Simulation summary

a hybrid's calculation of manganese's light (HSE06 ΔSCF on r²SCAN+U's structure, scaled to measurement) run on Ca2Sn3O8 [R-3m] finished: Mn²⁺ photoluminescence (PL) energy = 2.018 eV